DFT results

Compound & Symmetry & System & Method & Remark & Computed E$_{g}$ [eV] & measured \\
\hline
PtHf$_{2}$Zr$_{2}$Se$_{10}$ & P3m1 & uniaxial strain ε = +1.5% along [11$\bar{2}$0] & HSE12s & - & 0.60 & - \\
Ni$_{3}$CoCa$_{2}$ & C2/m & keeping the Ca$_{2}$CoPt$_{3}$ lattice & PBEsol+DMFT & - & 0.00 & - \\
FeCu$_{5}$ & Cmmm & - & DFT-LDA & - & 0.00 & - \\
CdBH$_{5}$ & C2/c & keeping the ZnBH$_{5}$ lattice & GGA-PBEsol & - & 2.14 & - \\
Ba2Pt3HgSn4 & P-4m2 & - & GGA-PBEsol & - & 0.00 & - \\
PdSBr & C2/m & - & evGW@r²SCAN & - & 2.00 & - \\
CuInSnTe4 & I-4 & - & GW (G0W0 from r²SCAN) & - & 1.05 & - \\
Al$_{10}$MgO$_{16}$ & R3m & uniaxial strain ε = +0.8% along [1$\bar{1}$00] & HSE & - & 6.54 & - \\
AuYOS & Cmme & - & GW (G0W0 from r²SCAN) & - & 0.90 & - \\
C4H10 & P21/c & -3.6% biaxial strain in the (001) plane, other dimensions held & r²SCAN+D3(BJ) & - & 7.67 & - \\
C14H12N2O4 & P-1 & -1.6% biaxial strain in the (001) plane & HSE06+D3 & doubtful: the cell may not be fully relaxed & 4.22 & - \\
AlCo$_{3}$MoNb$_{3}$ & P$\bar{6}$m2 & - & HSE & - & 0.00 & - \\
Ni$_{7}$Fe$_{3}$ & C2/m & (001) biaxial strain, ε = +4.5% & HSE & - & 0.00 & - \\
Sn$_{2}$Ag$_{2}$La & I4/mmm & - & HSE & - & 0.00 & - \\
Ga5P3As2 & C2 & -3% biaxial strain in the (010) plane, other dimensions held & HSE06@PBE & - & 1.86 & unstrained GaAs0.4P0.6 (alloy, F-43m): band gap 2.1 eV (300 K) \\
Zn$_{3}$Cd$_{3}$S$_{4}$Se$_{2}$ & C2/m & - & HSE & - & 0.88 & - \\
Ir4Ni5Pt & Amm2 & - & r²SCAN & - & 0.00 & - \\
silicon dioxide & P6$_{3}$22 & uniaxial strain ε = -2% along [1$\bar{1}$00] & HSE & - & 7.36 & unstrained SiO2 (phase not stated): band gap 9.0 eV (indirect) \\
BeMg2Zn2SeTe4 & Cm & - & optPBE-vdW & - & 1.39 & - \\
ZnFe$_{2}$Si & P4/mmm & uniaxial strain ε = +1.5% along [001] & TM & - & 0.00 & - \\
Bi$_{3}$CuCo & P6$_{3}$mc & keeping the CoCuSn$_{3}$ lattice & GGA-PBEsol & - & 0.00 & - \\
La6InGa & P-6m2 & at 3 GPa & GGA-PBEsol & - & 0.00 & - \\
Lu2O3 & Cmcm & - & MVS & - & 3.24 & Lu2O3 (Ia-3): band gap 5.5 eV \\
VWZr$_{2}$S$_{8}$ & Pmm2 & - & r²SCAN+D3(BJ) & - & 0.00 & - \\
Ir$_{3}$FeHf$_{2}$ & Cmmm & uniaxial strain ε = +1.5% along [001] & DFT-LDA & - & 0.00 & - \\
Rh & R-3m & at 4.5 GPa & r²SCAN & - & 0.00 & Rh (Fm-3m) at ambient pressure: band gap 0 eV (a metal, no gap) \\
SnIn$_{2}$MnO$_{6}$ & R3 & (10$\bar{1}$0) biaxial strain, ε = +3% & GGA-PBEsol & - & 0.00 & - \\
Ga$_{2}$Hf$_{3}$ & P4/mbm & (001) biaxial strain, ε = +3% & optB88-vdW & - & 0.00 & - \\
C14 TiCr2 & P63/mmc & - & HISS & - & 0.00 & - \\
NaRb$_{2}$SbO$_{4}$ & I$\bar{4}$ & keeping the K$_{2}$NaSbO$_{4}$ lattice & B1WC & - & 4.39 & - \\
calcium metavanadate & C2/m & uniaxial strain ε = -0.5% along [010] & HSE & - & 4.55 & - \\
In$_{3}$Ru & P4$_{2}$/mnm & - & HSEsol & - & 0.49 & - \\